Calculated properties

Formula; Space group; Case; Theory; V/N [Å^3/atom]; measured
SrWBS5; P-1; -; DFT (r2SCAN); 22; -
Ra3SrSi2O8; C2/c; -; DFT (r2SCAN); 17; -
WMo2N6; P-1; -; DFT (r2SCAN); 15; -
NiSi2O5; P1; -; r²SCAN+U; 14; -
Lu2IrO5; C2/m; -; DFT (r2SCAN); 13; -
SrSnC; P21/c; -; DFT (r2SCAN); 28; -
WMo6Re2C9; P-6m2; -; DFT (r2SCAN); 10; -
GaSnSbSe5; P63mc; -; r²SCAN+rVV10; 26; -
Zn2CoF6; R-3m; -; r²SCAN+U; 12; -
CoAl3; P42/mnm; no spin; DFT (r2SCAN); 15; -
Sr2YCoO5; C2/m; -; r²SCAN+U; 13; -
Ti5Mn4; P-3m1; -; DFT (r2SCAN); 15; -
vanadium dioxide(M1); P21/c; -; r²SCAN+U; 10; volume 9.79 Å³/atom (diffraction)
Mn3Al2C; P4132; -; DFT (r2SCAN); 12; -
NaMn3O6; Cmcm; -; r²SCAN+U+rVV10; 12; -
MnFe6In3GaTiO18; Pnn2; -; r²SCAN+U; 11; -